{"formula": "LiMgHg", "sg": "P63/mmc", "xc": "r2SCAN meta-GGA", "magnetic moment [μB/atom]": 0.00}
{"formula": "ScZr", "sg": "P4/mmm, no. 123", "xc": "DFT (PBEsol)", "magnetic moment [μB/atom]": 0.00}
{"formula": "KReO4", "sg": "F-43m, no. 216", "xc": "r2SCAN meta-GGA", "magnetic moment [μB/atom]": 0.00}
{"formula": "Pd4Zn3I", "sg": "I4/mmm, no. 139", "xc": "r²SCAN+rVV10", "magnetic moment [μB/atom]": 0.00}
{"formula": "rocksalt YbS", "xc": "r2SCAN meta-GGA", "magnetic moment [μB/atom]": 0.00}
{"formula": "orthorhombic NaOH", "xc": "r²SCAN+rVV10", "magnetic moment [μB/atom]": 0.00}
{"formula": "Li3Ce3BeB2", "sg": "P-62m, no. 189", "xc": "r2SCAN meta-GGA", "magnetic moment [μB/atom]": 0.00}
{"formula": "Li4Pd2SiAs", "sg": "P-4m2, no. 115", "xc": "r2SCAN meta-GGA", "magnetic moment [μB/atom]": 0.00}
{"formula": "SrZnSnS4", "sg": "Ama2", "xc": "r²SCAN+rVV10", "magnetic moment [μB/atom]": 0.00}
{"formula": "PbBrCl", "sg": "P3m1", "xc": "rev-vdW-DF2", "magnetic moment [μB/atom]": 0.00}
{"formula": "Th3GeC2", "sg": "P63/mmc", "xc": "DFT (PBEsol)", "magnetic moment [μB/atom]": 0.00}
{"formula": "Y2BiO2", "sg": "I4/mmm, no. 139", "xc": "r²SCAN+rVV10", "magnetic moment [μB/atom]": 0.00}
{"formula": "LiLuC", "sg": "Pnma", "xc": "r²SCAN+D4", "magnetic moment [μB/atom]": 0.00}
{"formula": "PdCu2Al6", "sg": "P-62m, no. 189", "xc": "r2SCAN meta-GGA", "magnetic moment [μB/atom]": 0.00}
{"formula": "YNiSi3", "sg": "Cmmm, no. 65", "xc": "r²SCAN+rVV10", "magnetic moment [μB/atom]": 0.00}
{"formula": "Ti3Ga5", "sg": "Pmmm, no. 47", "xc": "r2SCAN meta-GGA", "magnetic moment [μB/atom]": 0.00}
{"formula": "CaCuBi", "sg": "P63mc, no. 186", "xc": "DFT (PBE)", "magnetic moment [μB/atom]": 0.00}
{"formula": "SrPt2Ga2", "sg": "I4/mmm", "xc": "r2SCAN meta-GGA", "magnetic moment [μB/atom]": 0.00}
{"formula": "ZrCu2Si2", "sg": "I4/mmm, no. 139", "xc": "r2SCAN meta-GGA", "magnetic moment [μB/atom]": 0.00}
{"formula": "Hg2O2·H2O", "sg": "P21, no. 4", "xc": "r²SCAN+D4", "magnetic moment [μB/atom]": 0.00}
{"formula": "Ra2SrI6", "sg": "Immm, no. 71", "xc": "r²SCAN+rVV10", "magnetic moment [μB/atom]": 0.00}
{"formula": "Li2B3N3I2", "sg": "P321, no. 150", "xc": "rev-vdW-DF2", "magnetic moment [μB/atom]": 0.00}
{"formula": "LiTaPt2", "sg": "I4/mmm, no. 139", "xc": "r2SCAN meta-GGA", "magnetic moment [μB/atom]": 0.00}
{"formula": "BaCaNH", "sg": "R-3m", "xc": "r²SCAN+rVV10", "magnetic moment [μB/atom]": 0.00}
{"formula": "LaMnO3", "sg": "Imma, no. 74", "xc": "r2SCAN meta-GGA", "magnetic moment [μB/atom]": 0.80}
{"formula": "RuOsGe3", "sg": "P-4c2, no. 116", "xc": "r²SCAN+rVV10", "magnetic moment [μB/atom]": 0.00}
{"formula": "Mg2Pt", "sg": "P4/nmm, no. 129", "xc": "r2SCAN meta-GGA", "magnetic moment [μB/atom]": 0.00}
{"formula": "LiSnI3", "sg": "R-3, no. 148", "xc": "optB86b-vdW", "magnetic moment [μB/atom]": 0.00}
{"formula": "cubic Laves phase LuFe2", "xc": "r2SCAN meta-GGA", "magnetic moment [μB/atom]": 1.24, "expt.": "saturation moment per atom = 0.95 μB (lower end of the range 2.85-3.00 quoted from two earlier measurements)"}
{"formula": "TlIBr", "sg": "I4/mmm, no. 139", "xc": "r²SCAN+rVV10", "magnetic moment [μB/atom]": 0.00}
{"formula": "RbAgClF2", "sg": "I4/mcm, no. 140", "xc": "r²SCAN+rVV10", "magnetic moment [μB/atom]": 0.00}
{"formula": "Hf2N2Te", "sg": "P-3m1, no. 164", "xc": "r2SCAN meta-GGA", "magnetic moment [μB/atom]": 0.00}